Calculated properties

MACE-MPA-0 (machine-learned potential) run on Al7GaNi4 (R3m) (remark: without LO-TO splitting) finished: highest Γ-point phonon frequency = 299 1/cm
LDA run on InAuSSe (R3m) finished: electronic DOS in a window of about ±0.2 eV centered on the Fermi energy = 0.510 states/eV per atom, average band velocity magnitude at E_F = 5.439 10⁵ m/s
PBE run on FeTlCs2F6 (Fm-3m) finished: magnetic moment per atom = 0.50 μ_B/atom
PBE run on InCu2ScO4 (P-3m1) finished: calculated band gap = 0.63 eV
MACE-MPA-0 (machine-learned potential) run on Al7Cu4Ru (Pmmm) finished: G_VRH = 51.29 GPa, Young's modulus (Voigt–Reuss–Hill average) = 132.5 GPa
PBEsol run on IrTi5Hf2Si8 (Pm), +2.4% biaxial strain in the (010) plane finished: average volume per atom = 15.3 A^3/atom
SevenNet-0 (machine-learned potential) run on Ti5Ge3 (P63/mcm), -3% uniaxial strain along [0001] finished: average volume per atom = 16.1 A^3/atom; vs measured: unstrained Ti5Ge3 (P63/mcm): volume = 16.06 Å³/atom (diffraction)
MS2 run on AlB3N2Sb2 (P3m1) (remark: doubtful: it includes the strain energy of another functional's geometry) finished: enthalpy of formation = 0.26 eV per atom
PBEsol run on MnCsCl3 (R-3m), -3% uniaxial strain along [1-100] (remark: not the ground state) finished: lattice parameter a = 7.063 Å, c-axis length = 27.09 Å, D_calc = 3.683 g/cc, mean nearest-neighbour (NN) spacing = 2.698 Å, minimum first-shell distance around Mn = 2.466 Å, distance from manganese to the furthest atom in its first coordination sphere = 2.526 Å; vs measured: unstrained MnCsCl3 (MnCsCl3 I (rhombohedral, 9-layer), R-3m): density = 3.49 g/cm³ (X-ray density); unstrained MnCsCl3 (R-3m): a = 7.29, c = 27.317 Å (diffraction)
LAK run on TaWC2 (R-3m) finished: electronic DOS in a window of about ±0.2 eV centered on the Fermi energy = 0.346 states/eV per atom, average band velocity magnitude at E_F = 8.108 10⁵ m/s
HSE06@PBE run on MgCdZnSe3 (P3m1) finished: calculated band gap = 1.96 eV
PBE+U run on Al2Zn2NiGd (Cmcm) finished: lattice parameter a = 4.106 Å, length of lattice vector b = 15.46 Å, c-axis length = 6.510 Å
PBE run on AgAsO3 (C2/c), +1.8% shear strain between [100] and [010] finished: energy difference ΔE with respect to the unstrained lattice = 0.097 meV/atom, shear stress σ_s = 0.131 GPa
r2SCAN run on Nb2PdTe6, 2D form, -1.5% biaxial strain in its plane finished: mean nearest-neighbour (NN) spacing = 2.716 Å, vertical distance between the top and bottom atoms = 4.296 Å, minimum first-shell distance around Nb = 2.814 Å, distance from niobium to the furthest atom in its first coordination sphere = 2.956 Å
PET-OMAD-S (machine-learned potential) run on PtSi (Fm-3m) finished: average volume per atom = 15.5 A^3/atom; vs measured: PtSi (Pnma): volume = 14.79 Å³/atom (diffraction)
PBEsol run on CrBO3 (R-3c) finished: largest atomic spin magnetic moment = 2.407 μB